First-principles data

At the r2SCAN+rVV10 level, Sr2MnO2Cl2 (I4/mmm, #139) (uniaxially strained by -1.6% along [001]) shows an average volume per atom of 18.1 Å³/atom.

According to PBEsol+D3, KCaBiI6 (P312, #149) has a m_e* of 1.02 m_0.

According to B3LYP+SOC, LuTaS4 (C2/c) has an average volume per atom of 22.1 Å³/atom.

According to DFT-HSE06, W2Co3Al (Cmmm, #65) has an average volume per atom of 12.2 Å³/atom.

According to DFT-r2SCAN, ST12 Ge (+1.5% (001) biaxial strain) has an average volume per atom of 21.4 Å³/atom. As measured, unstrained Ge (P43212) has a volume of 20.45 Å³/atom (diffraction).

According to PET-MAD-S 1.6 (machine-learned potential), ordered ZnS0.25Te0.75 (P3m1, #156) has a C44 of 22.34 GPa, an isotropic Poisson ratio (VRH) of 0.286, a longitudinal wave speed c_L in a polycrystal of 4.021 km/s, a transverse wave speed c_T in a polycrystalline solid of 2.203 km/s and a Debye temperature from elastic constants of 246.1 K.

At the RS-DDH level, SiSe2 (I-42d, #122) shows a calculated bandgap energy of 3.53 eV. Experiment gives SiSe2 (phase not stated) a band gap of 2.4 eV.

At the MACE-MPA-0 (machine-learned potential) level, ZrMn2O6 (P-31m, #162) (remark: not the ground state) shows a lowest optical-branch frequency at the BZ center (negative for an imaginary mode) of 144.1 1/cm.

According to r2SCAN+rVV10, SnTe (R-3m, #166) (-0.75% (0001) biaxial strain) (remark: without LO-TO splitting) has a maximum zone-center phonon frequency (no LO-TO splitting) of 171 1/cm.

At the DFT-PBEsol level, BaCa2LaCu (P4/mmm) (remark: without LO-TO splitting) shows a maximum zone-center phonon frequency (no LO-TO splitting) of 194 1/cm.

At the BLYP level, ordered Al0.5In0.5Pt (Pmm2, #25) shows an average volume per atom of 20.1 Å³/atom.

According to DFT-HSE06, RbAgTe (P63/mmc, #194) (lattice fixed to that of CsAgTe) has a calculated bandgap energy of 1.08 eV.